As measured, CdTe (P63mc) has a band gap of 1.47 eV (film, UV-Vis absorption). A (10-10) slab of wurtzite CdTe (space group P6₃mc) (16.2 Å film) was studied in r²SCAN, where its theoretical smallest direct gap equals 1.481 eV. A (1 0 0) slab of Ga₂AlAs₂Sb (space group I-4m2) (6.3 Å film) was studied in PBE (remark: doubtful: the gap is so narrow that the bands may be crossed or inverted), where its theoretical smallest direct gap equals 0.610 eV.